Simulation summary

## ThAsSe (space group P4/nmm)
DFT-HSE06 results
calculated bandgap: 0.00 eV
observed: band gap = 0 eV (metallic, no gap)

## MnInF4 (space group P-1)
DFT-HSE06 results
calculated bandgap: 3.18 eV